r²SCAN+D4 predicts that Y2Te3 (#12) has a density of 5.33 g/cm³ and an energy above competing phases of 57 meV/atom. HSE gives Na2CuVS4 (#70) a theoretical band gap of 2.14 eV. r²SCAN+rVV10 predicts that TlBa6Ru2Nb3O18 (#164) has a formation energy of -2.70 eV/atom. r²SCAN predicts that Li8MgNi (#129) has a shear modulus of 10 GPa and a Young's modulus of 25 GPa. r²SCAN predicts that CrZr30TiO15N33 (#1) has a volume of 12.9 Å³/atom. r²SCAN gives Li2Ba2SrCaSi2N6 (#15) an electronic permittivity by r2SCAN of 5.21. r²SCAN gives ScFe6Sn6 (#191) a theoretical band gap of 0.00 eV. r²SCAN predicts that the (11-21) facet of AgHF2 (#187) has an ionization potential of 7.05 eV. r²SCAN predicts that Ba15V32O77(AsO3)2(SeO3)15 (Pm) has a theoretical band gap of 0.78 eV. r²SCAN+rVV10 gives NaBiO3 (R-3c) (no spin) a volume of 14.4 Å³/atom. When NaBiO3 (R-3) is measured, the volume is 14.30 Å³/atom (diffraction). r²SCAN+rVV10 predicts that CdZn2I5 (#12) has a formation energy of -0.60 eV/atom. an optimally tuned hybrid (PBE-based, with a spin-orbit correction) predicts that MgZnAl4O8 (#160) has a theoretical excess of the least direct gap over the band gap, by the optimally tuned hybrid of 0.00 eV. r²SCAN gives Ge7Si25 (P1) a volume of 20.7 Å³/atom. r²SCAN gives CuSbF6 (Ia-3) a magnetic moment of 0.00 μB/atom. r²SCAN predicts that Ti3Ni2Zn (#227) has a density of 6.43 g/cm³, an energy above competing phases of 51 meV/atom, a cohesive energy of 4.44 eV/atom and a states at Fermi level of 1.01 per eV per atom. r²SCAN gives NaTiTa2N4 (#166) a bulk modulus of 194 GPa.